DFT results

froodite (Bi₂Pd) | PET-OMat-S (machine-learned potential) | volume 26.2 Å³/atom [experiment: volume = 24.95 Å³/atom (diffraction)]
WSSe, N substituting for S in a sheet, 1 in 12 | GGA-PBEsol | ionization potential 5.27 eV
GaSb (gallium antimonide), (110)-oriented film, about 11 Å thick, with bismuth in place of the outermost antimony | HSE06@PBE | ionization potential 4.37 eV
fluorite-type cobalt disilicide(111), 9.2 Å thick film | GGA-PBEsol | surface energy per unit area 1.76 J/m^2
S1 Se3 Sn2 (space group Pc, #7) | DFT-LDA | calculated direct band gap 0.722 eV
L10 PdAu(110) (space group P4/mmm, #123), 10.0 Å thick film | GGA-PBE (remark: doubtful: it includes the strain energy of another functional's geometry) | surface energy per unit area 1.26 J/m^2
Cd1 Hg1 Se1 Te1 (space group R3m, #160), Au on the Hg site (Au(Hg)), site fraction 1/7 | GGA-PBE | unit-cell edge length a 4.517 Å | cell parameter along the c axis 22.34 Å | mean distance between the dopant and its 4 nearest neighbours 2.689 Å | ΔV_atom/V_atom -1.292 %
In2GaAlO6 (space group R3), neutral In-on-Al antisite, 40-atom cell, from the pure elements | WC (remark: doubtful: it includes the strain energy of another functional's geometry) | defect formation enthalpy ΔHf 4.66 eV
cristobalite-type BPO4 (space group I-4), Si substituting for B, 1 in 8 | r²SCAN | unit-cell edge length a 4.433 Å | cell parameter along the c axis 6.730 Å | mean distance between the dopant and its 4 nearest neighbours 1.658 Å | ΔV_atom/V_atom 4.733 %
Ga1 Mn2 Si1(100) (space group Pmn2₁, #31), 7.7 Å thick film | GGA-PBE | avg. NN distance rNN 2.437 Å | geometric slab thickness excluding atomic radii 6.464 Å | separation of the closest pair of atoms 2.410 Å
InAs (indium arsenide), (110)-oriented film, thickness: approx. 9 Å | revTPSS | EA 3.94 eV
Mo1 Rb4 S4 (space group P-43m, #215) | HSE | calculated energy gap between occupied and unoccupied states 1.524 eV | largest local spin magnetic moment μ_spin 1.171 μB
Ni (nickel), (001) surface plane, 21.1 Å thick film | GGA-PBEsol | DOS spin polarization near EF -81.73 % | largest local spin magnetic moment μ_spin 0.723 μB
Hf2 Nb1 O16 Ti1 Zr4 (space group Imm2, #44) | WC | largest local spin magnetic moment μ_spin 0.370 μB
HfNiGeSi (space group Pmn21) | GGA-PBEsol | formation enthalpy -0.50 eV per atom
diamond (carbon) | rSCAN | volume 5.6 Å³/atom [experiment: volume = 5.67 Å³/atom (323 K, diffraction)]
In6AlGaTe8 (space group Amm2) | GGA-PBE | formation enthalpy -0.31 eV per atom
Cd1 Te2 Zn1(11-20) (space group R3m, #160), 4.4 Å thick film | GGA-PBEsol | surface energy per unit area 0.24 J/m^2
monoclinic Cr3Se4 (space group C2/m), (001) surface, 5.7 Å film | GGA-PBE | net spin moment 0.22 μB per atom
Bi1 Se1 Te1 Tl1 (space group R3m, #160) | DFT-LDA | unit-cell edge length a 4.341 Å | cell parameter along the c axis 22.22 Å
K1 La2 Rb1 Te4(010) (space group C2/m, #12), 7.1 Å thick film | GGA-PBE | EA 2.85 eV
Al1 Ga2 In1 O6 (space group R3, #146), Ge on the Al site (Ge(Al)), site fraction 1/4 | PBEsol+D3 (remark: doubtful: it includes the strain energy of another functional's geometry) | substitution energy 4.92 eV
Al2 P1 Sb1(11-20) (space group P3m1, #156), 18.4 Å thick film | r²SCAN | ionization potential 4.84 eV
Ca3PbF8 (space group Pm-3m), O substituting for F, 1 in 16 | PBEsol+D3(BJ) (remark: doubtful: it includes the strain energy of another functional's geometry) | substitution energy 3.54 eV
InN (indium nitride), Eu on the In site (Eu(In)), 25% Eu doping | HSE | calculated maximum bandgap in the neighbourhood of the Fermi energy 1.123 eV | calculated energy gap between occupied and unoccupied states 1.123 eV | total spin magnetic moment of the cell 6 μB | largest local spin magnetic moment μ_spin 5.957 μB [experiment: undoped InN (P63mc): band gap = 0.7 eV (300 K, direct)]
stishovite (SiO2) (space group P42/mnm), (100) surface, 16.9 Å film | PET-MAD-S 1.6 (machine-learned potential) | surface energy per unit area 1.27 J/m^2 [experiment: SiO2 (amorphous): mean surface energy = 0.26 J/m² (siloxane (Si-O-Si) surface)]
Al4 As5 Ga2 P1 (space group P3m1, #156), neutral As monovacancy (V(As)) (site 2 of 5), 36-atom supercell, referenced to the pure elements | r²SCAN (remark: doubtful: it includes the strain energy of another functional's geometry) | defect formation enthalpy ΔHf 3.83 eV
InAlPSb (space group R3m) | GGA-PBE (remark: doubtful: it includes the strain energy of another functional's geometry) | formation enthalpy -0.24 eV per atom
O6 Ru1 Sr2 Zr1 (space group I4/m, #87) | LAK | DOS near EF (about ±0.4 eV) 0.257 states/eV per atom | DOS spin polarization near EF -99.96 % | largest local spin magnetic moment μ_spin 1.514 μB
Ge1 Si2 Sn1(11-20) (space group P3m1, #156), H-passivated thin film, t = 8.1 Å | DFT-LDA | ionization potential 4.83 eV
C3 Hf2 Ti1 (space group P-3m1, #164), neutral N interstitial (Nᵢ), 24 atoms per supercell | GGA-PBEsol | DOS near EF (about ±0.4 eV) 0.203 states/eV per atom
Al2 C4 Mo3 Ti3 (space group P3m1, #156), Sn on the Al site (Sn(Al)) (next to 6 Al and 6 Mo), 12.5% Sn doping | r²SCAN | DOS near EF (about ±0.4 eV) 0.415 states/eV per atom